r²SCAN+rVV10 run on PbO (P2_13) finished: bulk modulus = 38 GPa [expt.: PbO (massicot (β-PbO), Pbcm): bulk modulus = 23 GPa (298 K, isothermal)]
r²SCAN+rVV10 run on K4HBr3 (Pm-3m) finished: cell volume per atom = 33.4 A^3/atom
r²SCAN+rVV10 run on BaCu2S2 (I4/mmm) finished: electron effective mass in the lightest direction = 0.21 m0, heaviest principal electron mass = 2.59 m0, electron DOS mass = 0.45 m0, energy separation to the next conduction band at the CBM = 1.33 eV, smallest splitting between the lowest and next conduction bands near the conduction band minimum = 1.31 eV, absolute CBM offset between spin channels = 0.00 eV
r²SCAN run on Mo2Zn9Al3 (P-3m1) finished: cell volume per atom = 15.8 A^3/atom
r²SCAN run on LaCd3 (Cmcm) finished: cell volume per atom = 25.6 A^3/atom
r²SCAN run on Y2Pb2Sn (P4/mmm) finished: maximum zone-center phonon frequency without the nonanalytic correction = 154 cm⁻¹, lowest optical phonon frequency = 30 cm⁻¹, ν(Y) for oscillation in unison with its own images = 98 cm⁻¹
PBEsol run on NaGaS2 (I-42d) finished: cell volume per atom = 22.5 A^3/atom
PBEsol run on SrRhP (P-6m2) finished: theoretical density = 5.85 g/cm^3, DOS(EF) = 0.86 per eV per atom
r²SCAN run on LiBeGe (P4/nmm) finished: net spin moment = 0.00 μB per atom
r²SCAN+U+rVV10 run on Tl2MnVBr6 (P2_1/c) finished: net spin moment = 0.80 μB per atom
LDA run on Fe2P-type Pd2Si finished: cell volume per atom = 13.6 A^3/atom [expt.: volume = 13.94 Å³/atom (diffraction)]
r²SCAN run on KHoIn7 (P4/mmm) (remark: 4f moments left out) finished: net spin moment = 0.00 μB per atom
r²SCAN+rVV10 run on AsOBr (C2) finished: cell volume per atom = 23.5 A^3/atom
HSE06 run on KNa2Sb (Fm-3m) finished: computed bandgap = 1.39 eV [expt.: band gap = 1.0 eV (cubic, p-type photocathode)]
LDA run on SrBi (Pm-3m) finished: theoretical density = 7.54 g/cm^3, DOS(EF) = 0.89 per eV per atom
a thermal average over PBEsol's bands (fitted to HSE06's, with spin-orbit coupling) run on KLiTe (P-6m2), carriers: holes finished: conductivity effective mass of holes from the HSE06 band structure = 0.724 m0
r²SCAN run on LiHgS (I4/mmm) finished: optical permittivity ε_opt = 3.96, lowest zone-centre optical mode frequency = 41 cm⁻¹, highest zone-centre phonon wavenumber with the longitudinal-optical (LO) correction = 424 cm⁻¹
PBEsol with the coupling to phonons run on SrPdP (P6_3/mmc) finished: γ = 5.75 mJ/(mol K²)
r²SCAN run on NaSnCl3 (R-3) finished: theoretical density = 2.80 g/cm^3, E_compound − E_competing phases = 49 meV/atom, atomisation energy per atom = 3.11 eV/atom
r²SCAN, from the optical spectrum run on K2Ba2Pt (R-3m), wavelength: 633, thickness: 10 finished: free-carrier plasma frequency ωp = 3.05 eV
r²SCAN run on anti-Th3P4-type Pr4As3 finished: theoretical density = 6.95 g/cm^3, E_compound − E_competing phases = 48 meV/atom, DOS(EF) = 0.99 per eV per atom [expt.: density = 7.196 g/cm³ (anti-Th3P4 type, X-ray diffraction)]
r²SCAN run on CsScS3 (P2_1/c) finished: theoretical density = 2.94 g/cm^3, E_compound − E_competing phases = 74 meV/atom, atomisation energy per atom = 4.27 eV/atom
r²SCAN run on Os2Be7Si2B (R3m) finished: r2SCAN square-wire resistivity ρ (w = 8 nm, T = 300 K) = 88.6 micro-ohm cm
r²SCAN run on TlAuCl4 (C2/c) finished: electron DOS mass = 6.16 m0, electron effective mass along the lightest direction (r2SCAN) = 1.71 m0, heaviest principal electron mass = 29.27 m0, energy separation to the next conduction band at the CBM = 0.07 eV, hole DOS mass = 4.19 m0, minimum eigenvalue of the hole effective-mass tensor = 1.27 m0